## LiSbTe2 (space group No. 227)
r²SCAN results
remark: without LO-TO splitting
highest zone-center phonon: 205 cm-1

## Lu3Nb2C5 (space group No. 166)
a learned potential, Reuss's bound at 300 K, on a structure that the potential relaxed and DFT didn't results
Reuss bulk modulus at 300 K by a learned potential: 202.3 GPa

## Mg3V2O8 (magnesium orthovanadate) (space group No. 64)
HSE results
calculated least direct gap: 4.97 eV
experiment: optical gap = 3.85 eV (fundamental absorption boundary, optical absorption)

## LaPt2B (space group No. 180)
r2SCAN+rVV10 results
spin polarisation of the current, negative for the minority spin: 0.0 %
root-mean-square Fermi velocity: 4.33 10⁵ m/s
lowest plasma frequency of any direction: 2.45 eV
resistivity times mean free path: 28.6 10⁻¹⁶ Ω m²
resistivity times mean free path, along the best axis: 20.8 10⁻¹⁶ Ω m²
resistivity times mean free path, along the worst axis: 35.3 10⁻¹⁶ Ω m²

## maleevite (BaSi2B2O8)
r2SCAN, of the electrons alone, at long wavelengths results
refractive index: 1.656
birefringence: 0.011
experiment: refractive index = 1.649 (at 589 nm, least principal value)

## Ag2HgAl2Se5 (space group No. 8)
r²SCAN results
density: 5.62 g/cm³
energy above competing phases: 32 meV/atom
cohesive energy: 3.22 eV/atom

## Lu3As2Te (space group No. 71)
r2SCAN+rVV10 results
density: 9.25 g/cm³
energy above competing phases: 31 meV/atom
cohesive energy: 5.35 eV/atom
states at Fermi level: 0.26 per eV per atom

## LiAlWO5 (space group Cc)
r²SCAN results
formation energy: -2.61 eV/atom

## NaBe2As2 (space group I4/mmm), wavelength: 633, thickness: 10
GGA-PBEsol results
least plasma energy over polarisations: 0.54 eV
ratio of the second-greatest to the greatest of the three principal plasma energies: 1
width of the clear window above the lowest plasmon: 1.01 eV
reflectance at 633 nm: 67 %
plasmonic quality −ε1/ε2 at 633 nm: 0.00
lightness L*: 73

## Ta2BP (space group No. 194)
r²SCAN results
density: 12.00 g/cm³
energy above competing phases: 22 meV/atom
cohesive energy: 7.31 eV/atom
states at Fermi level: 0.21 per eV per atom

## LaAl3Br12 (space group P3121)
r2SCAN+rVV10 results
density: 3.45 g/cm³
energy above competing phases: 10 meV/atom
cohesive energy: 3.56 eV/atom

## NiGe2S2 (space group P21/c)
r²SCAN results
density: 5.22 g/cm³
energy above competing phases: 57 meV/atom
cohesive energy: 3.98 eV/atom
states at Fermi level: 0.19 per eV per atom

## GaSi2As (space group No. 160)
r²SCAN results
calculated Kane energy of the transition across the least direct gap: 1.46 eV

## CaIn7Sn (space group No. 8)
r2SCAN, from the optical spectrum results
plasma energy of the free electrons: 5.37 eV

## KPt2 (space group No. 227)
r²SCAN results
formation energy: -0.28 eV/atom

## ThIr2Si2 (space group I4/mmm)
PBEsol, at 300 K with vibrations results
volume at 300 K with vibrations by PBEsol: 16.96 Å³ per atom

## (BrCl)2(BrF3) (space group P1)
DD-r2SCANH with spin-orbit coupling results
calculated band gap: 4.18 eV

## NaMg2PdPt2 (space group P4/mmm)
r²SCAN results
density: 9.62 g/cm³
energy above competing phases: 71 meV/atom
cohesive energy: 3.93 eV/atom
states at Fermi level: 0.25 per eV per atom

## LaHgI3Br2 (space group Pm)
r2SCAN+rVV10 results
density: 5.27 g/cm³
energy above competing phases: 40 meV/atom
cohesive energy: 3.07 eV/atom

## KCu7Se8 (space group No. 119)
r²SCAN results
formation energy: -0.27 eV/atom

## VOBr (vanadium(III) oxybromide) (space group No. 59)
HSE results
calculated band gap: 2.80 eV

## YAlSi (space group No. 194)
r²SCAN results
magnetic moment: 0.00 μB/atom

## Si2Cl3F (space group No. 8)
r2SCAN+rVV10 results
calculated Kane energy of the transition across the least direct gap: 2.41 eV

## NaCaFeF6 (space group P3)
r²SCAN results
formation energy: -3.21 eV/atom

## Sc3Sb2S (space group No. 164)
r²SCAN results
resistivity at 300 K of a square wire 8 nm wide in r2SCAN: 55.9 μΩ cm

## PdAlO2 (space group No. 166), compare: mixture
BEEF-vdW against the same mixture results
energy in BEEF-vdW above the mixture of its competing phases: -10 meV per atom

## WMoTe4 (space group P-6m2)
r²SCAN results
electron effective mass: 0.59 m_e

## SmMn3Sb3 (space group No. 63)
r²SCAN results
volume: 27.5 Å³/atom

## LaIrS6 (space group No. 148)
GGA-PBEsol results
formation energy: -0.83 eV/atom

## Y2SI2 (space group No. 166)
r2SCAN+rVV10 results
volume: 29.6 Å³/atom

## BaIr2C (space group No. 123)
isotropic Eliashberg theory in PBEsol results
superconducting temperature by isotropic Eliashberg theory: 0.9 K

## 2H-silver nickelate (space group No. 194)
r²SCAN results
volume: 11.3 Å³/atom
experiment: AgNiO2 (R-3m): volume = 11.45 Å³/atom (diffraction)